Calculated properties

GGA-PBE run on tetragonal O9 Sn1 Sr3 Ti2 in P4/mmm, (001)-plane biaxial strain: +3% finished: computed smallest valence-to-conduction band gap at the same k-point = 2.124 eV
B3LYP run on 2H-SnS2, (0001)-plane biaxial strain: -1.6% finished: computed smallest valence-to-conduction band gap at the same k-point = 3.190 eV; vs measured: unstrained SnS2 (CdI2 type (C6), P-3m1): smallest direct gap 2.88 eV (direct transition, optical absorption)
GGA-PBEsol run on cubic BaZrO3 finished: computed smallest valence-to-conduction band gap at the same k-point = 3.329 eV; vs measured: smallest direct gap 5.3 eV (cubic perovskite, Gamma-Gamma)
GW (G₀W₀@PBE) run on orthorhombic Al1 As1 In1 P1 in Pmm2 finished: computed smallest valence-to-conduction band gap at the same k-point = 1.763 eV
AM05 run on tetragonal ordered Hf0.5Zr0.5O2 in I4_1/a finished: computed smallest valence-to-conduction band gap at the same k-point = 4.256 eV
HSE06@PBE run on trigonal ordered Mg0.5Zn0.5O in P3m1, -1% [1-100] uniaxial strain finished: computed smallest valence-to-conduction band gap at the same k-point = 3.447 eV; vs measured: Mg0.5Zn0.5O (alloy, P63mc): band gap 4.5 eV (film)
DFT-LDA run on YAl4N5 in C2/m finished: computed smallest valence-to-conduction band gap at the same k-point = 2.195 eV
GGA-PBEsol run on trigonal Cs2 F6 Ti1 in P-3m1, (0001)-plane biaxial strain: -1.5% finished: computed smallest valence-to-conduction band gap at the same k-point = 5.053 eV
r2SCANh run on trigonal Cd2 Mg1 O3 in P3m1 finished: computed smallest valence-to-conduction band gap at the same k-point = 1.381 eV
HSE06 hybrid DFT run on monoclinic Bi2 Nb1 O10 Ta1 in Pm, keeping the TaNbV2O10 lattice finished: computed smallest valence-to-conduction band gap at the same k-point = 2.413 eV
HSE06@PBE run on wurtzite MgTe finished: computed smallest valence-to-conduction band gap at the same k-point = 3.135 eV; vs measured: band gap 3.49 eV (β, wurtzite, direct)
DFT-LDA run on tetragonal Ge1 N8 Si3 Zn4 in P-4 finished: computed smallest valence-to-conduction band gap at the same k-point = 3.153 eV
HSEsol run on orthorhombic As1 Os1 P1 in Pmn2_1, at p = 6 GPa finished: computed smallest valence-to-conduction band gap at the same k-point = 1.741 eV
LAK run on monoclinic Ge3 S1 Se1 Te1 in Cm, +2.4% [001] uniaxial strain finished: computed smallest valence-to-conduction band gap at the same k-point = 0.294 eV
r2SCAN meta-GGA run on tetragonal In2 La1 Lu1 O6 in I-42m finished: computed smallest valence-to-conduction band gap at the same k-point = 2.863 eV
GW (G₀W₀@PBE) run on tetragonal Hf1 O6 Pb2 Ti1 in P4mm finished: computed smallest valence-to-conduction band gap at the same k-point = 3.567 eV
PBE+D3(BJ) run on orthorhombic Mg1 O4 Si1 Zn1 in Imma, -1.2% [010] uniaxial strain finished: computed smallest valence-to-conduction band gap at the same k-point = 3.357 eV
HSE03 run on monoclinic Ge1 O7 Sc2 Si1 in Cm finished: computed smallest valence-to-conduction band gap at the same k-point = 6.404 eV
r2SCAN meta-GGA run on hexagonal Cl2 I1 K3 in P-6m2, at p = 8 GPa finished: computed smallest valence-to-conduction band gap at the same k-point = 4.036 eV
HSE03 run on h-BN in P6_3/mmc finished: computed smallest valence-to-conduction band gap at the same k-point = 4.605 eV; vs measured: BN (hexagonal (layered), P63/mmc): smallest direct gap 6.42 eV (film, 300 K, photocurrent excitation spectroscopy)
WC run on orthorhombic Hf1 O2 in Pca2_1, under uniaxial strain of +2% in the [100] direction, other dimensions fixed finished: computed smallest valence-to-conduction band gap at the same k-point = 4.630 eV; vs measured: unstrained Hf1 O2 (phase not stated): smallest direct gap 5.9 eV
HSE06 hybrid DFT run on cubic ordered Mg0.75Zn0.25O in Pm-3m finished: computed smallest valence-to-conduction band gap at the same k-point = 5.241 eV
DFT-LDA run on rhombohedral ordered ZrS1.75Se0.25 in R3m finished: computed smallest valence-to-conduction band gap at the same k-point = 0.263 eV
GW (G₀W₀@PBE) run on KNbO3 in P4mm finished: computed smallest valence-to-conduction band gap at the same k-point = 3.602 eV
HSE06 hybrid DFT run on bromellite (BeO), (10-10)-plane biaxial strain: +0.8% finished: computed smallest valence-to-conduction band gap at the same k-point = 9.361 eV; vs measured: unstrained BeO (wurtzite, P63mc): band gap 10.6 eV
PBE0@PBE run on rhombohedral B2 Ba2 Hg1 O6 in R-3m, at p = 5 GPa finished: computed smallest valence-to-conduction band gap at the same k-point = 4.178 eV
PBE0 run on tetragonal Mg1 Se3 Ti1 in P4mm finished: computed smallest valence-to-conduction band gap at the same k-point = 2.768 eV
GW (G₀W₀@PBE) run on tetragonal ordered Hf0.75Zr0.25O2 in P-4m2 finished: computed smallest valence-to-conduction band gap at the same k-point = 6.098 eV
HSE06 hybrid DFT run on hexagonal diamond Si finished: computed smallest valence-to-conduction band gap at the same k-point = 1.735 eV; vs measured: Si (phase not stated): smallest direct gap 3.4 eV (4 K)
HSE03 run on GeSnCl4, sheet finished: computed smallest valence-to-conduction band gap at the same k-point = 3.501 eV
GGA-PBE run on moissanite-6H (SiC), initial space group P63mc, form 2 finished: computed smallest valence-to-conduction band gap at the same k-point = 3.124 eV; vs measured: SiC (cubic, F-43m): smallest direct gap 6.0 eV (300 K)
GW (G₀W₀@PBE) run on cubic BaTiO3, +2% (001) biaxial strain, out-of-plane dimension fixed finished: computed smallest valence-to-conduction band gap at the same k-point = 2.974 eV; vs measured: unstrained BaTiO3 (Pm-3m): band gap 3.41 eV (thermal gap from high-temperature equilibrium conductivity (above 600 C), conductivity minimum vs PO2)